Q: What does PBE+D3(BJ) give for Ag2CdGeSe4 (Aem2)?
A: The energy of formation is -0.23 eV per atom.

Task: estimate the DFT (PBEsol) result for CoGeSi (F-43m).
Answer: elastic constant C44 60.74 GPa, Drude plasma energy (mean over directions) 6.181 eV, resistivity times mean free path, ρλ (mean over directions) 8.755 10⁻¹⁶ Ω m², Poisson's ratio (Hill average) 0.349, longitudinal speed of sound in a polycrystal 5.869 km/s and transverse speed of sound in a polycrystal 2.823 km/s

Task: estimate the DFT (PBE) result for Al2N7Sc5 (R-3m) (+0.5% (0001) biaxial strain).
Answer: volume 10.8 Å³ per atom

Q: What does AM05 give for alpha-Fe?
A: The density of states within about 0.2 eV of the Fermi level is 0.934 states/eV per atom, the mean Fermi velocity is 4.137 10⁵ m/s, the spin polarisation near the Fermi level is 46.09 %, the shear modulus (Hill average) is 99.49 GPa, the Young's modulus (Hill average) is 258.7 GPa and the elastic constant C11 is 306.7 GPa.
When it is measured, the shear modulus is 82 GPa (polycrystal, electrolytic), the Young's modulus is 211 GPa (electrolytic iron) and the C11 is 234 GPa (single crystal, 300 K).

Task: estimate the DFT-LDA result for IrNiPt2Si2 (R-3m) (at a pressure of 2 GPa).
Answer: change in volume -1.044 %

Q: What does DFT (PBEsol) give for a 2D sheet of MoSe2?
A: The ionization potential is 5.36 eV.

Task: estimate the PBE0 result for ordered SrZr0.5Ti0.5O3 (P4/mmm) (at a pressure of 5 GPa).
Answer: calculated smallest direct gap 4.718 eV

Q: What does DFT (PBE) give for CuAl4 (C2/m) (at 10 GPa)?
A: The volume is 14.1 Å³ per atom.

Task: estimate the DFT (PBE) result for ordered Al0.5Ga0.5As (F-43m).
Answer: density 4.328 g/cm³, mean distance to the nearest neighbour 2.484 Å and lattice constant a 11.48 Å

Q: What does r2SCAN meta-GGA give for ordered HgBr0.5I0.5 (I4mm) (+2% (110) biaxial strain)?
A: The volume is 36.0 Å³ per atom.

Task: estimate the DFT (PBE) result for rutile GeO2 (-0.5% (001) biaxial strain).
Answer: hole mass (harmonic mean over directions) 1.299 m_e

Task: estimate the DFT (PBE) result for C2K2Pt (P-3m1) (sheared by +1.8% between the [11-20] and [1-100] axes) (remark: doubtful).
Answer: mean electron mass 0.25 electron masses

Q: What does Tersoff (force field) give for a 2D sheet of C (-1.5% in-plane biaxial strain)?
A: The energy relative to the unstrained cell is 14.94 meV/atom and the mean in-plane stress, positive in tension is -6.147 N/m.

Task: estimate the HSE06@PBE result for CaInAs (P3m1).
Answer: calculated smallest direct gap 0.698 eV

Task: estimate the r2SCAN meta-GGA result for S2SnZn (P-6m2) (remark: doubtful: it includes the strain energy of another functional's geometry).
Answer: energy of formation -0.53 eV per atom

Q: What does DFT (PBEsol) give for B2 RuZr (Pm-3m)?
A: The volume is 16.9 Å³ per atom.
Experiment gives it a volume of 17.21 Å³/atom (diffraction).